Calculated properties

Pb3O(BO3)F (Pbcm) was studied in DFT (r2SCAN), where its r2SCAN electronic dielectric constant equals 4.57. Li2TaSbO6 (P-1) was studied in DFT (r2SCAN), where its r2SCAN electronic dielectric constant equals 3.53. Within DFT (r2SCAN), K2NaInAs2 (Ibam) is found to have a r2SCAN electronic dielectric constant of 6.56. TeO2 (Fdd2) was studied in DFT (r2SCAN), where its r2SCAN electronic dielectric constant equals 4.40. Measurements on TeO2 (alpha, tetragonal paratellurite, P41212) find an electronic permittivity of 5.38 (single crystal, along c, 300 K, FT-IR reflectance). Within DFT (r2SCAN), BeSiAs2 (P-4m2) is found to have a r2SCAN electronic dielectric constant of 9.82. Within DFT (r2SCAN), rhombohedral beta-CuSCN is found to have a r2SCAN electronic dielectric constant of 4.60. BaPbW2O8 (I-4) was studied in DFT (r2SCAN), where its r2SCAN electronic dielectric constant equals 3.88. Within DFT (r2SCAN), BaHgSbH (P3m1) is found to have a r2SCAN electronic dielectric constant of 15.74. MgZn5O6 (Cm) was studied in DFT (r2SCAN), where its r2SCAN electronic dielectric constant equals 4.05. Within DFT (r2SCAN), Li2ZnTiO4 (I-4) is found to have a r2SCAN electronic dielectric constant of 3.46. KCuS (Pnma) was studied in DFT (r2SCAN), where its r2SCAN electronic dielectric constant equals 3.86. La2OSeF2 (R-3m) was studied in DFT (r2SCAN), where its r2SCAN electronic dielectric constant equals 4.56. Zn2NBr (I-42d) was studied in DFT (r2SCAN), where its r2SCAN electronic dielectric constant equals 5.08. Within DFT (r2SCAN), Zn3WN4 (Pmn2_1) is found to have a r2SCAN electronic dielectric constant of 6.34. Within DFT (r2SCAN), ZrOSe (P4/nmm) is found to have a r2SCAN electronic dielectric constant of 11.20. Within DFT (r2SCAN), Li2HfF6 (P-31m) is found to have a r2SCAN electronic dielectric constant of 2.23.